Calculated properties

NiCuAl2 (space group P4/mmm); PBEsol; unit-cell edge length a: 2.903 Å; unit-cell edge length c: 5.824 Å
As2Se3 (space group C2/m); PBE+D3(BJ); unit-cell edge length a: 13.24 Å; b-axis length: 3.746 Å; unit-cell edge length c: 9.283 Å; mass per unit volume: 5.609 g/cm³; mean nearest-neighbour (NN) spacing: 2.534 Å; conventional-cell β: 96.00 deg; vs experimental value: a = 13.37, b = 3.73, c = 9.31 Å (powder, diffraction, on the paper's own axes); As2Se3 (amorphous): density 4.63 g/cm³